Within r2SCAN+D3(BJ), cinnabar (HgS) ((0001) plane strained biaxially by +1%) (remark: without LO-TO splitting) is found to have a top optical phonon of 342 cm⁻¹. When unstrained HgS (P3121) is measured, the highest zone-centre phonon is 342 cm⁻¹ (Raman and infrared spectroscopy).
Within r2SCAN meta-GGA, LiHSe [Cc] (under uniaxial strain of -0.8% in the [001] direction) (remark: without LO-TO splitting) is found to have a top optical phonon of 2365 cm⁻¹.